Computed values

ordered AlP0.25As0.5Sb0.25 (Pm) was studied in PET-MAD-S 1.6 (machine-learned potential), where its atomic volume equals 23.9 Å^3/atom.
SnSi2O6 (C222) was studied in rigid-ion Morse (force field), where its atomic volume equals 16.8 Å^3/atom.
Within r²SCAN+SOC, Pb3SnTi2O9 (Cm) (+0.5% uniaxial strain along [010]) is found to have an atomic volume of 13.1 Å^3/atom.
WSSe (P-6m2) (at 3 GPa) was studied in GFN1-xTB (tight binding), where its atomic volume equals 17.1 Å^3/atom.
W6Mo (R-3) (+4.5% biaxial strain in the (0001) plane) was studied in EAM (force field), where its atomic volume equals 16.8 Å^3/atom.
Within PBE, K2BiNbO6 (Fm-3m) is found to have an atomic volume of 14.0 Å^3/atom.
W3MoO12 (P4/mmm) was studied in PBEsol, where its atomic volume equals 13.8 Å^3/atom.
Within PBEsol, Fe2Co2Ni (R3m) is found to have an atomic volume of 10.7 Å^3/atom.
Within LDA, CsCl-type YZn is found to have an atomic volume of 20.9 Å^3/atom. Experiment gives it a volume of 22.90 Å³/atom (diffraction).
Within PBEsol, bct In is found to have an atomic volume of 25.9 Å^3/atom. As measured, it has a volume of 26.02 Å³/atom (diffraction).
WMo2N3 (P-6m2) (-2% biaxial strain in the (11-20) plane) was studied in PBEsol, where its atomic volume equals 9.6 Å^3/atom.
Within PET-OMat-S (machine-learned potential), Ag (Fm-3m) is found to have an atomic volume of 17.9 Å^3/atom. Experiment gives it a volume of 16.87 Å³/atom (diffraction).
Within PET-OMAD-S+D3(BJ) (machine-learned potential), ordered Sc0.8Al0.1In0.1N (R-3m) (at 3 GPa) is found to have an atomic volume of 10.6 Å^3/atom.
Within SevenNet-l3i5 (machine-learned potential), rock-salt SmO (at 12 GPa) is found to have an atomic volume of 14.2 Å^3/atom. In the lab, SmO (Fm-3m) at ambient pressure shows a volume of 15.52 Å³/atom (diffraction).
alpha-SnO (P4/nmm) (-1.6% biaxial strain in the (001) plane) was studied in PBE+D3(BJ), where its atomic volume equals 17.1 Å^3/atom. When unstrained SnO (P4/nmm) is measured, the volume is 17.48 Å³/atom (diffraction).
Within SevenNet-0 (machine-learned potential), IrAu3N (Pm-3m) is found to have an atomic volume of 15.9 Å^3/atom.
Within PBE+D3(BJ), InNbS2Se2 (Pm) (-0.75% uniaxial strain along [001]) is found to have an atomic volume of 22.8 Å^3/atom.
Within PBE, Mn6Cu5Zn2 (I-42m) is found to have an atomic volume of 13.1 Å^3/atom.
Within LDA, ordered In0.5Sc0.5N (R3m) is found to have an atomic volume of 14.6 Å^3/atom.
Within PBE, Bi2Al4O9 (Pbam) (+2% biaxial strain in the (001) plane) is found to have an atomic volume of 12.8 Å^3/atom. Experimentally, unstrained Bi2Al4O9 (Pbam) has a volume of 11.90 Å³/atom (diffraction).
Within MACE-MPA-0 (machine-learned potential), In2TaVO8 (Amm2) (-2.4% uniaxial strain along [010]) is found to have an atomic volume of 14.9 Å^3/atom.
Within PBE, marcasite-type RuSb2 (Pnnm) (-2.4% biaxial strain in the (001) plane) is found to have an atomic volume of 21.1 Å^3/atom. Experiment gives unstrained RuSb2 (Pnnm) a volume of 21.05 Å³/atom (diffraction).
Within PET-MAD-S 1.6 (machine-learned potential), CdSn4SeTe4 (I4mm) is found to have an atomic volume of 30.7 Å^3/atom.
ordered NbS0.5Se1.5 (P3m1) was studied in GFN1-xTB (tight binding), where its atomic volume equals 17.2 Å^3/atom.
W2S3Se (Cm) (at 1 GPa) was studied in GFN1-xTB (tight binding), where its atomic volume equals 17.0 Å^3/atom.
alpha-Zn3P2 (P42/nmc) (-1% biaxial strain in the (001) plane) was studied in PET-OMat-S+D3(BJ) (machine-learned potential), where its atomic volume equals 17.8 Å^3/atom. Experiment gives unstrained Zn3P2 (P42/nmc) a volume of 18.59 Å³/atom (diffraction).
Within Stillinger-Weber (force field), ordered ZnS0.75Se0.25 (P3m1) is found to have an atomic volume of 20.6 Å^3/atom.
Li4Na2HgPb (P4/mmm) (+0.8% biaxial strain in the (001) plane) was studied in BLYP, where its atomic volume equals 21.6 Å^3/atom.
Sn2Mo2SSe7 (P3m1) (+1.6% biaxial strain in the (11-20) plane) was studied in rev-vdW-DF2, where its atomic volume equals 23.2 Å^3/atom.
WC (Fm-3m) was studied in SevenNet-0 (machine-learned potential), where its atomic volume equals 10.6 Å^3/atom. Experiment gives WC (P-6m2) a volume of 10.38 Å³/atom (diffraction).
Within RPBE, CoPtSn4 (P4/mmm) is found to have an atomic volume of 22.2 Å^3/atom.
Within PBE+U, BaSmMn4O7 (P1) is found to have an atomic volume of 15.1 Å^3/atom.